Calculated properties

ordered Li3Cd0.5Zn0.5 (R-3m) by MACE-MPA-0 (machine-learned potential) => volume 18 Å³/atom
nickel oxide (NiO) (P4/nmm) by r2SCAN+rVV10 => density of states within about 0.4 eV of the Fermi level 0.654 states/eV per atom
Fe3Cu (Cmmm) by LDA (remark: doubtful) => mean Fermi velocity 2.635 10⁵ m/s
TiPtSiGe (Pmc21), +4.5% equibiaxial strain in (001) by PET-OMAD-S (machine-learned potential) (remark: doubtful: it relaxed to a cell whose proportions differ from the given one's by over 8%) => energy relative to the unstrained cell 29.91 meV/atom, mean in-plane stress, positive in tension 6.297 GPa
Tb2Fe8Co6Tl3 (R-3m) by PBE => formation energy 0.3 eV/atom
CuSn3O4 (Pmm2), under 4.5 GPa pressure by PBEsol+D3 => net magnetic moment 0.0 μB/atom
BiSb3Se3Te3 (R3m), (001) biaxial strain, ε∥ = +2.4%, ε⊥ = 0 by MACE-MPA-0+D3(BJ) (machine-learned potential) => energy relative to the unstrained cell 9.310 meV/atom, mean in-plane stress, positive in tension 2.012 GPa
NiAs-type chromium monotelluride (P63/mmc), -1.2% equibiaxial strain in (11-20) by BLYP => density of states within about 0.2 eV of the Fermi level 0.718 states/eV per atom, spin polarisation near the Fermi level 34.09 %, largest spin moment on one atom 3.118 μB; vs expt.: unstrained CrTe (NiAs type, P63/mmc): ordered moment = 2.45 μB (for Cr)
Au3Zn (Pm-3m) by PET-OMAD-S (machine-learned potential) => bulk modulus 151 GPa
TaAlN2 (P-6) by PET-OMat-S (machine-learned potential) => volume 11 Å³/atom
LuGa3O6 (R3) by MACE-MPA-0+D3(BJ) (machine-learned potential) => volume 11 Å³/atom
Sc2PBr (P4/mmm) by PBE => density of states within about 0.2 eV of the Fermi level 1.169 states/eV per atom, mean Fermi velocity 2.701 10⁵ m/s
defect chalcopyrite zinc thiogallate, uniaxial strain ε = -0.5% along [100] by HSE06@PBE => calculated smallest direct gap 3.462 eV
BiSbSe2Te (R3m) by PBE+D3(BJ) => bulk modulus 40 GPa; vs expt.: BiSbSe2Te (alloy, R-3m): bulk modulus = 46.5 GPa (high-pressure X-ray diffraction)
PbSi3C3Sn (P3m1) by PET-OMat-S (machine-learned potential) (remark: doubtful: it includes the strain energy of another functional's geometry) => formation energy 0.0 eV/atom
Cu3Co2Ni3 (P-4m2) by PET-OMat-S (machine-learned potential) => shear modulus (Hill average) 73.03 GPa, Young's modulus (Hill average) 192.8 GPa, elastic constant C11 229.7 GPa, elastic constant C12 154.3 GPa, elastic constant C13 150.4 GPa, elastic constant C33 239.7 GPa